First-principles data

With GGA-PBEsol, we obtain for body-centered cubic lithium (-0.75% isotropic strain within the (111) plane) a cell volume per atom of 20.0 Å3/atom. Experimentally, unstrained Li (Im-3m) has a volume of 21.61 Å³/atom (293 K, diffraction).
Calculations on TiWGe2 (P4mm) with GGA-PBEsol yield a cell volume per atom of 15.3 Å3/atom.
Calculations on CuAl (P63/mmc) with EAM (force field) (remark: doubtful: it relaxed to a cell whose proportions differ from the given one's by over 8%) yield a cell volume per atom of 14.4 Å3/atom. As measured, CuAl (C2/m) has a volume of 14.03 Å³/atom (diffraction).
With PET-MAD-S 1.6 (machine-learned potential), we obtain for AlNbC (R3m) a cell volume per atom of 12.7 Å3/atom.